How well do first-principles methods describe half-Heusler UPtSn?

### Debye temperature
| source | value | notes |
|---|---|---|
| PBEsol | 205.9 K | calculated |
| LDA | 207.7 K | calculated |
| MACE-MPA-0 (machine-learned potential) | 202.6 K | calculated |
| experiment | 185 K | MgAgAs type |

### Lattice constant a
| source | value | notes |
|---|---|---|
| PBEsol | 6.568 Å | calculated |
| experiment | 6.617 Å | MgAgAs type, X-ray diffraction |
| experiment | 6.611 Å | - |

### Volume
| source | value | notes |
|---|---|---|
| PBEsol | 23.61 Å³/atom | calculated |
| LDA | 23.12 Å³/atom | calculated |
| HSE06 | 24.63 Å³/atom | calculated |
| r2SCAN | 24.67 Å³/atom | calculated |
| r2SCAN+rVV10 | 24.35 Å³/atom | calculated |
| HSE03 | 24.65 Å³/atom | calculated |
| MACE-MPA-0 (machine-learned potential) | 24.8 Å³/atom | calculated |
| experiment | 24.14 Å³/atom | diffraction |